[PBEsol+DMFT] V4Nb2MoWS16 (Amm2): largest long-lived d-shell local moment in the paramagnetic state = 0.579 Bohr magnetons, maximum instantaneous local moment of a d shell = 1.835 Bohr magnetons, quasiparticle mass renormalisation = 1.437
[PET-OMAD-S (machine-learned potential)] ilmenite-type MgSiO3, uniaxial strain ∥ [1-100]: -3%: atomic volume = 8.7 Å^3/atom; vs lab value: unstrained MgSiO3 (R-3): volume 8.75 Å³/atom (diffraction)
[optPBE-vdW] NbRe2Se2Te4 (P3m1): calculated band gap = 0.00 eV
[HSE06 hybrid DFT] NbCo2 (P63/mmc), +1.6% (0001) biaxial strain (remark: doubtful: the cells may be in different spin or electronic states, so their differences needn't come from the stated change): net magnetic moment μ = 1.52 μB/atom
[DFT (PBEsol)] MgCd2Hg2Se5 (Imm2) (remark: doubtful: it relaxed to a cell whose proportions differ from the given one's by over 8%): energy relative to the ordered I-4m2 structure = 0.897 meV per atom
[PBEsol+DMFT] Mg3MoN3 (Cmcm): calculated band gap = 0.00 eV
[HSE06 hybrid DFT] Cu2Ni3Sn2 (Cm): atomic volume = 15.2 Å^3/atom
[PET-MAD-S 1.6 (machine-learned potential)] Sn13C (I-4m2), external pressure of 1 GPa: atomic volume = 31.4 Å^3/atom
[DFT (PBEsol)] AgAu3Pb (C2/c): crystallographic density Dx = 15.90 g/cm3, mean nearest-neighbor separation = 2.903 Å, a-axis length = 5.099 Å, cell length c = 5.101 Å, cell angle beta (conventional cell) = 106.7 °, average distance from the Pb site to its 12 nearest neighbors = 3.009 Å
[AM05] Mo3Fe (Pm-3n), on the lattice of V3Fe (remark: doubtful): electronic DOS in a window of about ±0.2 eV centered on the Fermi energy = 1.273 states/eV per atom
[rev-vdW-DF2] HfVSe3Te (Pm), (001)-layered antiferromagnetic order: electronic DOS in a window of about ±0.4 eV centered on the Fermi energy = 0.594 states/eV per atom, spin polarization P close to the Fermi level = 5.05 %, maximum local spin moment = 1.313 Bohr magnetons, energy relative to the ferromagnetically initialized configuration = 38.61 meV per V atom
[PBEsol+U] InNiF3 (Pm-3m): atomic volume = 13.5 Å^3/atom
[SCAN+rVV10] Re3FePdNi3 (P4mm): calculated band gap = 0.00 eV
[r2SCAN meta-GGA] Ni7Ga3 (C2/m): electronic DOS in a window of about ±0.2 eV centered on the Fermi energy = 0.714 states/eV per atom
[HSE06+D3] Kr (P63/mmc), at 2 GPa: ΔV/V0 = -31.46 %
[r2SCAN meta-GGA] ReSSe (P3m1): calculated band gap = 0.00 eV; vs lab value: ReSSe (alloy, P-1): optical gap 1.39 eV (exciton peak in optical absorption)
[r2SCAN meta-GGA] LaAgC (P4/nmm): crystallographic density Dx = 6.422 g/cm3, mean nearest-neighbor separation = 2.580 Å, a-axis length = 3.924 Å, cell length c = 8.689 Å, average distance from the C site to its 4 nearest neighbors = 2.444 Å
[PET-MAD-S 1.6 (machine-learned potential)] Ta3Zn (Pm-3n): K0 = 159 GPa
[DFT (PBEsol)] Rb2LiCrI6 (P-3m1): maximum local spin moment = 2.970 Bohr magnetons, spin-orbit-induced magnetic anisotropy energy (positive for an easy axis) = 0.007 meV per atom, magnetocrystalline anisotropy energy density (positive for an easy axis) = 0.031 MJ/m³, atomic orbital magnetic moment (most magnetic element) = 0.081 Bohr magnetons
[PBEsol+D3] In3GaP2Sb2 (Cm): calculated band gap = 0.00 eV
[PBEsol+D3(BJ)] SiCl3 (R-3), -2.4% biaxial strain in the (0001) plane, other dimensions held: calculated Eg^dir = 5.159 eV
[optB88-vdW] MgBi2O4 (C2/m), external pressure of 1.5 GPa: calculated band gap = 1.73 eV
[r2SCAN meta-GGA] AgCuCl6 (P312): electronic DOS in a window of about ±0.2 eV centered on the Fermi energy = 0.882 states/eV per atom
[rev-vdW-DF2] GaB4N2P3 (R3m): electronic DOS in a window of about ±0.2 eV centered on the Fermi energy = 0.136 states/eV per atom